Computed values

Calculations on hcp Zn [P63/mmc] (-2.4% biaxial strain in the (0001) plane) with r²SCAN yield a density of states within about 0.2 eV of the Fermi energy of 0.187 states/eV per atom, a direction-averaged ωp of 9.059 eV, a Drude plasma frequency for light polarized in the basal plane of 8.631 eV, an unscreened plasma frequency along c of 9.860 eV, a directionally averaged resistivity–mean free path product of 9.567 10⁻¹⁶ Ω m² and a resistivity–mean free path product in the basal plane of 10.01 10⁻¹⁶ Ω m². When unstrained Zn (P63/mmc) is measured, the plasma energy is 10.01 eV.

Calculations on Ti2AlN MAX phase (at 15 gigapascals) with GGA-PBE yield a density of states within about 0.2 eV of the Fermi energy of 0.438 states/eV per atom.

Calculations on BP [P63/mmc] with GGA-PBE yield a density of states within about 0.2 eV of the Fermi energy of 0.268 states/eV per atom and an average electron speed at the Fermi level of 10.50 10⁵ m/s.

With r²SCAN, we obtain for alpha-Al a density of states within about 0.2 eV of the Fermi energy of 0.349 states/eV per atom, an average electron speed at the Fermi level of 15.40 10⁵ m/s, a direction-averaged ωp of 12.37 eV and a directionally averaged resistivity–mean free path product of 5.344 10⁻¹⁶ Ω m². In experiments on it, the plasma energy is 14.9 eV and the product of resistivity and mean free path is 7.6 10⁻¹⁶ Ω m² (single crystal, by Fuchs' model, residual resistivity against thickness).

With PW91, we obtain for MoAg [Pmma] (on the lattice of MoIr) a density of states within about 0.2 eV of the Fermi energy of 0.712 states/eV per atom and an average electron speed at the Fermi level of 4.505 10⁵ m/s.

Calculations on hexagonal WC [P-6m2] (at 7.5 GPa) with RPBE yield a density of states within about 0.2 eV of the Fermi energy of 0.142 states/eV per atom, a direction-averaged ωp of 3.135 eV, a Drude plasma frequency for light polarized in the basal plane of 3.129 eV, an unscreened plasma frequency along c of 3.146 eV, a directionally averaged resistivity–mean free path product of 26.98 10⁻¹⁶ Ω m² and a resistivity–mean free path product in the basal plane of 25.95 10⁻¹⁶ Ω m².

With GGA-PBE, we obtain for AlZrCN [R3m] a density of states within about 0.2 eV of the Fermi energy of 0.045 states/eV per atom.

With r²SCAN, we obtain for Zr2Si [I4/mcm] a density of states within about 0.2 eV of the Fermi energy of 0.439 states/eV per atom, a direction-averaged ωp of 3.546 eV, a Drude plasma frequency for light polarized in the basal plane of 2.802 eV, an unscreened plasma frequency along c of 4.693 eV, a directionally averaged resistivity–mean free path product of 19.43 10⁻¹⁶ Ω m² and a resistivity–mean free path product in the basal plane of 28.22 10⁻¹⁶ Ω m².